DFT results

Compound & Symmetry & System & Method & Remark & Result & expt. \\
\hline
In$_4$ClI$_3$ & Cmmm, #65 & neutral point defect $\mathrm{V_{Cl}}$, 32-atom cell & r2SCAN-L & doubtful: the cell's symmetry or starting geometry may have kept it from a lower structure & calculated largest E$_g$ near the Fermi energy 1.208 eV; calculated energy gap between occupied and unoccupied states 0.000 eV & - \\
Y$_3$O$_4$Cl & Cmcm, #63 & point defect $\mathrm{N_{O}}$ (site 1 of 3), 1 in 16 & DFT (PBEsol) & doubtful & calculated largest E$_g$ near the Fermi energy 2.723 eV & - \\
In$_2$Ga$_4$P$_5$As & R3, #146 & point defect $\mathrm{Ge_{P}}$ (next to 4 Ga), 1 in 10 & DFT (PBEsol) & - & calculated largest E$_g$ near the Fermi energy 0.656 eV; calculated energy gap between occupied and unoccupied states 0.000 eV & - \\
silica & P1, #1 & neutral point defect $\mathrm{V_{Si}}$ (site 3 of 3), 48-atom cell & HSE06 hybrid DFT & - & calculated largest E$_g$ near the Fermi energy 6.387 eV; calculated energy gap between occupied and unoccupied states 6.387 eV & undoped SiO2 (amorphous, fused silica): band gap 9.0 eV (298 K) \\
Rb$_2$CdSe$_2$O$_6$ & R$\bar{3}$m, #166 & point defect $\mathrm{S_{Se}}$, 1 in 6 & HSE06 hybrid DFT & - & calculated largest E$_g$ near the Fermi energy 4.803 eV; calculated energy gap between occupied and unoccupied states 4.803 eV & undoped Rb2CdSe2O6 (R-3m): band gap 4.75 eV (powder, UV-vis diffuse reflectance) \\
sodium thallium oxide (NaTlO) & Pmmn, #59 & - & DFT (PBEsol) & - & calculated largest E$_g$ near the Fermi energy 0.492 eV; calculated energy gap between occupied and unoccupied states 0.492 eV & - \\
Tl$_6$SBr$_4$ & P4/mnc, #128 & - & HSE06 hybrid DFT & - & calculated largest E$_g$ near the Fermi energy 2.471 eV; calculated energy gap between occupied and unoccupied states 2.471 eV & - \\
alpha-V2O5 & Pmmn & Au substituting for V, 1 in 8 & PBE0 & doubtful & calculated largest E$_g$ near the Fermi energy 1.667 eV & undoped V2O5 (Pmmn): band gap 2.34 eV \\
indium disilicate & Fd$\bar{3}$m, #227 & point defect $\mathrm{Pt_{Si}}$, 1 in 8 & DD-RSH-CAM & - & calculated largest E$_g$ near the Fermi energy 4.884 eV; calculated energy gap between occupied and unoccupied states 4.884 eV & - \\
gold gallium sulfide (AuGaS$_2$) & Cc, #9 & point defect $\mathrm{Sn_{Ga}}$, 1 in 8 & B3LYP & - & calculated largest E$_g$ near the Fermi energy 1.123 eV; calculated energy gap between occupied and unoccupied states 1.123 eV; total magnetic moment per cell 1 Bohr magnetons; highest spin moment of any atom 0.176 Bohr magnetons & - \\
indium aluminum oxide (InAlO$_3$) & R3, #146 & point defect $\mathrm{Sn_{Al}}$ (site 2 of 2), 1 in 8 & PBEsol+U & - & calculated largest E$_g$ near the Fermi energy 2.192 eV; calculated energy gap between occupied and unoccupied states 0.000 eV & - \\
Ag2CdGeSe3Te & Cm & Pb substituting for Ge, 1 in 4 & HSEsol & - & calculated largest E$_g$ near the Fermi energy 0.449 eV; calculated energy gap between occupied and unoccupied states 0.449 eV & - \\
CsCuS4 & P212121 & - & HSE06 hybrid DFT & - & calculated largest E$_g$ near the Fermi energy 2.938 eV; calculated energy gap between occupied and unoccupied states 2.938 eV & - \\
LiNi$_2$IO$_6$ & R3, #146 & neutral point defect $\mathrm{V_{Li}}$, 40-atom cell & HSE06 hybrid DFT & - & calculated largest E$_g$ near the Fermi energy 2.014 eV; calculated energy gap between occupied and unoccupied states 1.186 eV; total magnetic moment per cell 1 Bohr magnetons; highest spin moment of any atom 1.721 Bohr magnetons & - \\
TlGeSbBr$_6$ & P312, #149 & neutral point defect $\mathrm{O_{i}}$, 27-atom cell & HSE06 hybrid DFT & - & calculated largest E$_g$ near the Fermi energy 2.164 eV; calculated energy gap between occupied and unoccupied states 0.315 eV & - \\
GeBi$_4$Te$_7$ & P$\bar{3}$m1, #164 & - & DD-RSH-CAM & - & calculated largest E$_g$ near the Fermi energy 0.787 eV; calculated energy gap between occupied and unoccupied states 0.787 eV & band gap 0.17 eV (layered, alternating Bi2Te3 quintuple and GeBi2Te4 septuple layers, PbBi4Te7 type, single crystal, 23 K, ARPES) \\
Zn$_4$SSe$_3$ & P3m1, #156 & - & HSE06 hybrid DFT & - & calculated largest E$_g$ near the Fermi energy 2.539 eV; calculated energy gap between occupied and unoccupied states 2.539 eV & - \\
CaAg2SnS4 & I-42m & N substituting for S, 1 in 16 & HISS & doubtful: it relaxed to a cell whose proportions differ from the given one's by over 8% & calculated largest E$_g$ near the Fermi energy 1.959 eV; calculated energy gap between occupied and unoccupied states 1.959 eV; total magnetic moment per cell 1 Bohr magnetons; highest spin moment of any atom 0.691 Bohr magnetons & - \\
magnesium cadmium zinc sulfide (MgCd$_4$Zn$_3$S$_8$) & P3m1, #156 & point defect $\mathrm{Sb_{S}}$ (site 5 of 8), 1 in 24 & ωB97X & doubtful: a hybrid seldom loses a moment, so this one has probably kept a false state from its start & calculated largest E$_g$ near the Fermi energy 1.327 eV; calculated energy gap between occupied and unoccupied states 0.000 eV; total magnetic moment per cell 0.000 Bohr magnetons; highest spin moment of any atom 0.000 Bohr magnetons & - \\
lanthanum yttrium scandium oxide (La$_2$Y$_2$Sc$_2$O$_9$) & Cm, #8 & neutral point defect $\mathrm{Sc_{Y}}$ (7-fold site), 30-atom cell & DD-r2SCANH & - & calculated largest E$_g$ near the Fermi energy 6.346 eV; calculated energy gap between occupied and unoccupied states 6.346 eV & - \\
calcium indate & Cmcm, #63 & neutral point defect $\mathrm{V_{Ca}}$, 28-atom cell & DD-RSH-CAM & doubtful & calculated largest E$_g$ near the Fermi energy 1.868 eV & undoped CaIn2O4 (Pnma): band gap 3.2 eV (powder, approximate, RuO2-loaded photocatalyst) \\
Hg$_2$GeTe$_4$ & I$\bar{4}$, #82 & - & SCAN & - & calculated largest E$_g$ near the Fermi energy 0.227 eV; calculated energy gap between occupied and unoccupied states 0.227 eV & band gap 0.4 eV (polycrystal, Goldsmid-Sharp estimate from the measured Seebeck maximum) \\
copper zinc silicon selenide & Pmn2$_1$, #31 & point defect $\mathrm{Cd_{Zn}}$, 1 in 4 & r2SCAN meta-GGA & - & calculated largest E$_g$ near the Fermi energy 0.884 eV; calculated energy gap between occupied and unoccupied states 0.884 eV & undoped Cu2ZnSiSe4 (wurtz-stannite, Pmn21): band gap 2.2 eV (indirect, E parallel to c, extrapolated to 0 K) \\
P$_2$S$_7$ & P$\bar{1}$, #2 & point defect $\mathrm{Sb_{S}}$ (site 3 of 7), 1 in 28 & r2SCANh & - & calculated largest E$_g$ near the Fermi energy 1.795 eV; calculated energy gap between occupied and unoccupied states 1.795 eV; total magnetic moment per cell 1 Bohr magnetons; highest spin moment of any atom 0.315 Bohr magnetons & - \\